Simulation summary

[r2SCAN] KRh2Te2 (space group I4/mmm, No. 139): atomic volume = 25.2 Å³ per atom
[PBE] RbLuO2 (space group P63/mmc, No. 194): ρ_calc = 7.28 g/cm3, signed distance to the hull of all other phases (positive above) = -64 meV per atom, cohesive energy (E_coh) = 5.45 eV atom⁻¹ [measured: RbLuO2 (R-3m): density 7.6 g/cm³]
[r2SCAN] Zr6AgAu (space group Pm-3): net magnetization = 0.00 μ_B/atom
[r2SCAN+rVV10] CsNaTe2 (space group P63/mmc): formation energy from the elements = -0.89 eV atom⁻¹
[r2SCAN+rVV10] Ge4As2Te7 (space group R-3m, No. 166): atomic volume = 27.1 Å³ per atom
[HSE06] niobium triiodide (space group P63/mcm, No. 193): net magnetization = 0.00 μ_B/atom
[PBE] Hf2ZnB2 (space group P-6m2): formation energy from the elements = -0.61 eV atom⁻¹
[r2SCAN] Na3TiOF5 (space group P21): calculated band gap = 4.64 eV
[r2SCAN] CuAgZn2 (space group I4/mmm): formation energy from the elements = -0.03 eV atom⁻¹
[HSEsol] Y4Ge2BrCl3 (space group Pm, No. 6): net magnetization = 0.00 μ_B/atom
[r2SCAN+rVV10] CsAsTeO6 (space group P312): bulk modulus K = 67 GPa
[r2SCAN] MnOs (space group Pnma, No. 62): atomic volume = 13.5 Å³ per atom
[PBE] TiNiSi-type MnCoSi: atomic volume = 11.9 Å³ per atom [measured: volume 12.34 Å³/atom (diffraction)]
[r2SCAN] tantalum borate (space group I-4, No. 82): ρ_calc = 3.93 g/cm3, signed distance to the hull of all other phases (positive above) = 202 meV per atom, cohesive energy (E_coh) = 6.98 eV atom⁻¹ [measured: TaBO4 (behierite, I41/amd): density 7.86 g/cm³]
[PBE] ScNbPt2Sn2 (space group I-42d, No. 122): formation energy from the elements = -0.84 eV atom⁻¹
[r2SCAN] MgSiO3 (space group Pbcn): ρ_calc = 3.10 g/cm3, signed distance to the hull of all other phases (positive above) = 6 meV per atom, cohesive energy (E_coh) = 6.04 eV atom⁻¹ [measured: density 3.1 g/cm³ (protoenstatite, theoretical density)]
[r2SCAN] CrGe (space group P213): shear modulus μ = 70.6 GPa, E-modulus = 161 GPa
[r2SCAN+rVV10] LiMnF4 (space group P21/c, No. 14): maximum atomic magnetic moment μ_max = 3.20 Bohr magnetons, saturation magnetic polarisation J_s = 0.00 T, energy advantage of parallel spin alignment over the best alternative arrangement = -2 meV per magnetic atom
[r2SCAN] NaNO2 (space group P-421m): calculated E_g (direct) = 3.25 eV [measured: NaNO2 (Imm2): optical gap 3.22 eV (77 K, optical absorption onset)]
[r2SCAN] Fr4TlIBr4 (space group R3m, No. 160): formation energy from the elements = -1.69 eV atom⁻¹
[PET-MAD, by classical dynamics at 300 K] Sc5Mg3Rh2Cd2 (space group F-43m, No. 216), temperature: 1200: linear thermal expansion coefficient at 300 K from molecular dynamics with a universal interatomic potential = 14.0 10⁻⁶/K
[r2SCAN] (1 1 1) La3Al surface (space group Pm-3m, No. 221): work function Φ = 3.02 eV
[PBE] NaCl-type praseodymium nitride: bulk modulus K = 133 GPa
[r2SCAN] Lu4PdGa12 (space group Im-3m, No. 229): net magnetization = 0.00 μ_B/atom
[r2SCAN] manganese selenide (space group P-43m, No. 215): net magnetization = 1.25 μ_B/atom
[r2SCAN] MgTi6N3 (space group R-3m, No. 166): maximum atomic magnetic moment μ_max = 0.12 Bohr magnetons, saturation magnetic polarisation J_s = 0.10 T, spin polarization ratio at the Fermi energy (absolute value) = 29 %, energy advantage of parallel spin alignment over the best alternative arrangement = 4 meV per magnetic atom
[PBE] brucite magnesium hydroxide: atomic volume = 8.5 Å³ per atom [measured: volume 8.15 Å³/atom (diffraction)]
[rev-vdW-DF2] lead bismuth oxyiodide (space group Cmcm, No. 63): atomic volume = 22.7 Å³ per atom
[r2SCAN] CoVO3 (space group Cmcm, No. 63): formation energy from the elements = -2.01 eV atom⁻¹
[PBE+U] Li5CoCl8 (space group Immm, No. 71): formation energy from the elements = -1.63 eV atom⁻¹
[HSE06] Cr3F8 (space group P-1, No. 2): calculated E_g (direct) = 3.54 eV, ρ_calc = 3.18 g/cm3
[HSE06] Rb2KNaS4 (space group C2, No. 5): calculated band gap = 3.08 eV